{"compound": "GaBPSb", "space_group": "P3m1, trigonal", "method": "DFT-LDA", "remark": "doubtful", "static dielectric constant ε_0": 12.0}
{"compound": "InAlSb2", "space_group": "P-4m2", "method": "GGA-PBE", "Debye temperature derived from elastic moduli [K]": 230.4}
{"compound": "A-type yttrium(III) oxide", "space_group": "P-3m1, trigonal", "method": "MACE-MPA-0+D3(BJ) (machine-learned potential)", "cell volume per atom [Å^3/atom]": 13.6, "lab value": "Y2O3 (Ia-3): volume 14.91 Å³/atom (diffraction)"}
{"compound": "ordered Mg0.5Zn0.5Te", "space_group": "P3m1, trigonal", "system": "biaxially strained by -2.4% in the (0001) plane", "method": "HSE06@PBE", "calculated lowest direct bandgap [eV]": 2.354}